Computed values

Compound	Space group	Case	lab value	Theory	Volume per atom [Å³/atom]
Ba4Zn2SbAsBi2	Cm	-	-	r2SCAN meta-GGA	37
SrGe2Te3	P-3m1	-	-	rSCAN	31
C15 Laves phase V2Ta	-	-1% [110] uniaxial strain	unstrained V2Ta (Fd-3m): volume 15.29 Å³/atom (diffraction)	PET-OMat-S (machine-learned potential)	15
V2Ti2C3	I4/mmm	-	-	DFT (PBEsol)	10
Cu2RbCs3P2	Pm	(100) in-plane biaxial strain of -2.4%	-	DFT (PBEsol)	30
Hg2BeTe3	Cmc2_1	-	-	optPBE-vdW	32
Zn5S3Te2	C2	-	-	PET-OMAD-S (machine-learned potential)	22
In4P3Sb	Pmm2	-	-	HSE06 hybrid DFT	28
Ga4Na	I4/mmm	-	volume 19.96 Å³/atom (diffraction)	HSE06 hybrid DFT	20
PbInScBr6	P312	-	-	r2SCANh	37
Nb5VMo2	C2	-1.5% uniaxial strain along [100]	-	r2SCAN+rVV10	17
ZrOHI	R-3m	-	-	PET-OMAD-S+D3(BJ) (machine-learned potential)	15
InPO4	I4_1/amd	-	InPO4 (Cmcm): volume 11.75 Å³/atom (diffraction)	PET-OMAD-S (machine-learned potential)	11
Hg2ZnCdSe3Te	Cm	-	-	WC	29
LiO2Cl	Cmcm	under 2 GPa pressure	LiO2Cl (P42/ncm) at ambient pressure: volume 14.35 Å³/atom (293 K, diffraction)	r2SCAN+rVV10	12
K2TeBr4I2	I4/m	-	-	SOGGA11	49
AgPt2Y	I4/mmm	-	-	PET-OMAD-S (machine-learned potential)	18
VTi2Ge6	C222	-	-	r2SCAN meta-GGA	15
SiS2	P3221	at 1.5 GPa	SiS2 (I-42d) at ambient pressure: volume 21.34 Å³/atom (diffraction)	r2SCAN meta-GGA	21
In5P4Sb	Cm	-	-	r2SCAN meta-GGA	27
BAl4PSb4	R3m	-	-	r2SCAN meta-GGA	25
WMo3	Fm-3m	-	-	PET-OMat-S (machine-learned potential)	16
Mo3S4SeTe	Cm	-	-	r2SCAN+D3(BJ)	20
InZnScLu	I4/mmm	-	-	r2SCAN meta-GGA	21
GeSiC2	P-6m2	-0.5% [11-20] uniaxial strain	-	rev-vdW-DF2	15
calcite-type GaBO3	R-3c	-1.6% uniaxial strain along [0001]	unstrained GaBO3 (R-3c): volume 8.53 Å³/atom (100 K, diffraction)	DFT (PBEsol)	9
GaAl3As3Sb	P3m1	-	-	MS2	24
A15 IrMo3	-	under 5 GPa pressure	-	HSEsol	15
AlIn3Sb3As	Cm	-	-	HSE06 hybrid DFT	32
YAg2Zn2	I4/mmm	+1.2% biaxial strain in the (110) plane	-	WC	19
Sb3Te2	R-3m	-	-	DFT-LDA	30
BiLiRb2	Cmcm	(001) in-plane biaxial strain of -2%	-	HSE06 hybrid DFT	41